B1 SrSe, r2SCAN+rVV10 optimized structure by G0W0@r2SCAN => computed band gap 3.97 eV; vs observed: band gap = 3.81 eV (NaCl type, single crystal, 2 K, indirect, X conduction band to Gamma valence band)
tetragonal MoSrO4 by RPBE (remark: without LO-TO splitting) => ω_max(Γ) 861 1/cm; vs observed: highest zone-centre phonon = 887 cm⁻¹ (powder, Raman)
CrCl2 (Pnnm) by r2SCAN0 => computed band gap 4.93 eV
VNa3B6O13 (#19) by PBEsol => atomic volume 10.7 Å3/atom; vs observed: volume = 10.77 Å³/atom (273 K, diffraction)